Simulation summary

formula	space group	system	theory	remark	ionization energy [eV]	observed
YAl3O6	-	(100) film, about 10 Å thick (on the ordered crystal's own axes), with Sc for the outermost Al	HISS	-	3.6	-
ErSeO$_{3}$Cl	Pnma, No. 62	(010)-oriented surface, 6.9 Å film	DFT-HSE06	-	8.2	-
Cd$_{3}$O$_{2}$S	Cc, No. 9	(010)-oriented surface, 17.0 Å film	DFT-HSE06	-	6.6	-
Cu$_{2}$SrSiS$_{4}$	I$\bar{4}$2m, No. 121	(100)-oriented surface, 15.3 Å film	SG4	-	4.7	-
GaIn$_{4}$NAs$_{4}$	I$\bar{4}$, No. 82	(100)-oriented surface, 13.6 Å film	DFT (LDA)	-	5.0	-
SnS	P4/nmm	(100) surface, 10.4 Å film	DFT (LDA)	-	4.6	SnS (orthorhombic (GeS-type, Pnma)): ionisation energy = 4.87 eV ((100) face, XPS secondary cut-off)
GaInTe$_{3}$	C2, No. 5	(100)-oriented surface, 12.8 Å film	DFT-PBEsol	-	4.5	-
La$_{2}$GeS$_{5}$	Pbam, No. 55	(100)-oriented surface, 7.7 Å film	DFT-HSE06	-	6.7	-
SrPbSe2	R-3m	(11-20) surface, 6.5 Å film	DFT (LDA)	-	3.9	-
VMo$_{2}$O$_{6}$	P4$_{2}$/mnm, No. 136	(001)-oriented surface, 4.2 Å film	AM05	-	4.7	-
CaZnAsH	R-3m	(11-20) surface, 10.2 Å film	DFT-PBEsol	-	4.0	-
In$_{2}$CuSe$_{3}$Cl	Cm, No. 8	(010)-oriented surface, 4.1 Å film	DFT-PBEsol	-	5.4	-
NiRb$_{2}$Sb$_{2}$	-	(100)-oriented film, about 7 Å thick (on the ordered crystal's own axes), with Bi for the outermost Sb	HSE12	-	3.1	-
CdI$_{2}$	-	neutral missing Cd atom in a sheet, 36-atom cell	mBEEF	-	6.9	-
ordered Hf$_{0.5}$Zr$_{0.5}$SSe	P2$_{1}$/m, No. 11	ultrathin sheet, 4 layers	r²SCAN+D3(BJ)-ATM	-	6.2	-
CdO	P6$_{3}$/m, No. 176	(10$\bar{1}$0)-oriented surface, 19.7 Å film	DFT-PBEsol	-	5.1	-
Ba$_{2}$Si$_{3}$O$_{8}$	P2$_{1}$/c, No. 14	(100)-oriented surface, 12.4 Å film	r²SCAN+D4	-	5.6	-
ZnCu$_{2}$SiS$_{3}$Se	Cm, No. 8	(010)-oriented surface, 14.8 Å film	DFT-r2SCAN	-	5.7	-
OsLaRa$_{2}$O$_{6}$	Fm$\bar{3}$m, No. 225	(110)-oriented surface, 6.1 Å film	DFT-r2SCAN	not the ground state	2.8	-
SnAg$_{2}$BeS$_{4}$	I$\bar{4}$, No. 82	(100)-oriented surface, 11.3 Å film	HISS	-	6.4	-
AgNi2GaF8	Cmmm	(010) surface, 10.1 Å film	WC	-	6.0	-
MnBaAs$_{2}$O$_{8}$	C2/m, No. 12	(100)-oriented surface, 8.1 Å film	r²SCAN+rVV10	not the ground state	7.0	-
GaSe	-	ultrathin sheet	DFT-r2SCAN	-	6.0	-
ordered Mg$_{0.5}$Cd$_{0.5}$S$_{0.5}$Se$_{0.5}$	Cm, No. 8	(010)-oriented surface, 6.3 Å film	HISS	-	6.9	-